Calculated properties

Crystal & Space group & Case & Method & Remark & Highest-frequency Γ mode without LO–TO splitting [cm⁻¹] & experiment \\
\hline
Ca2CdZnO4 & I-42m & - & PBEsol & without LO-TO splitting & 491 & - \\
Cs₂KRbAu₄Se₄ & Imm2 & -1% uniaxial strain along [100] & PBEsol & without LO-TO splitting & 235 & - \\
HfRuRhGa & F-43m & +3% biaxial strain in the (001) plane & r²SCAN & without LO-TO splitting & 220 & - \\
double perovskite Sr₂AlTaO₆ & - & at 10 GPa & PBEsol & without LO-TO splitting & 918 & - \\
Ag₂Cu₃Zn & P4/mmm & - & optB88-vdW & without LO-TO splitting & 190 & - \\
MgSc₂O & R-3m & - & PBEsol & without LO-TO splitting & 440 & - \\
ordered Ta₀.₅Nb₀.₅V₂ & F-43m & - & HSE12s & without LO-TO splitting & 313 & - \\
Cd3ZnSe3Te & Pm & -2.4% biaxial strain in the (010) plane, other dimensions held & HSE06 & without LO-TO splitting & 225 & - \\
Nb₆RuAu & Pm-3 & - & HSE03 & without LO-TO splitting & 288 & - \\
TaCu₃ & Pm-3m & - & EAM (force field) & without LO-TO splitting & 273 & - \\
K₆Hg₃O & C2/m & - & MACE-MPA-0 (machine-learned potential) & without LO-TO splitting & 249 & - \\
TiZrGe & Pmm2 & - & PBEsol & without LO-TO splitting & 304 & - \\
YGaO3 & R-3c & - & MACE-MPA-0+D3(BJ) (machine-learned potential) & without LO-TO splitting & 708 & - \\
In2NP & P3m1 & -1.5% biaxial strain in the (0001) plane & SevenNet-0+D3(BJ) (machine-learned potential) & without LO-TO splitting & 478 & - \\
t-LaNbO₄ & - & - & PBEsol & without LO-TO splitting & 792 & LaNbO4 (monoclinic fergusonite, C2/c): highest zone-centre phonon = 803.4 cm⁻¹ (powder, 300 K, Raman spectroscopy) \\
Hg₂Mg₄SeTe₅ & P3m1 & -1.6% uniaxial strain along [11-20] & r²SCAN & without LO-TO splitting & 301 & - \\
Be₂CdZn₃Te₆ & P3m1 & +1.5% shear strain between [1-100] and [11-20] & PBEsol & without LO-TO splitting & 482 & - \\
FeB-type TiSi & Pnma & - & PBEsol & without LO-TO splitting & 465 & - \\
Mo2IrSi3 & P4/mmm & - & PET-OMat-S (machine-learned potential) & without LO-TO splitting & 334 & - \\
AlB2N3 & Cm & -1% uniaxial strain along [100] & r²SCAN+rVV10 & without LO-TO splitting & 1320 & - \\
Heusler ScCu₂Al & - & - & HSE06 & without LO-TO splitting & 281 & - \\
K2NiF4-type Ca2SiO4 & I4/mmm & +2% biaxial strain in the (100) plane & r²SCAN+D4 & without LO-TO splitting & 795 & - \\
HfMn₃P₂ & I4mm & on the lattice of HfTi3P2 & r²SCAN & without LO-TO splitting & 308 & - \\
monoclinic Ag₂CO₃ & - & -0.75% biaxial strain in the (010) plane & HSE06 & without LO-TO splitting & 1561 & - \\
Nb3Pd & Pm-3n & - & optPBE-vdW & without LO-TO splitting & 236 & - \\
Cs2BaMnBr6 & P-3m1 & - & r²SCAN & without LO-TO splitting & 179 & - \\
CrB-type YGe & - & +3.6% shear strain between [010] and [100] & PBEsol & without LO-TO splitting & 213 & - \\
NaAlS₂ & R-3m & - & PBEsol & without LO-TO splitting & 437 & - \\
BiMoN₃ & Pmc2₁ & on the lattice of YMoN3 & PET-OMat-S+D3(BJ) (machine-learned potential) & without LO-TO splitting & 890 & - \\
KNaMgTe₂ & I-4m2 & - & vdW-DF3-opt1 & without LO-TO splitting & 249 & - \\
SrNiZnAl2 & I4mm & - & r²SCAN & without LO-TO splitting & 289 & - \\
RbHS & P2₁/m & +1.5% biaxial strain in the (010) plane & PBEsol & without LO-TO splitting & 2562 & - \\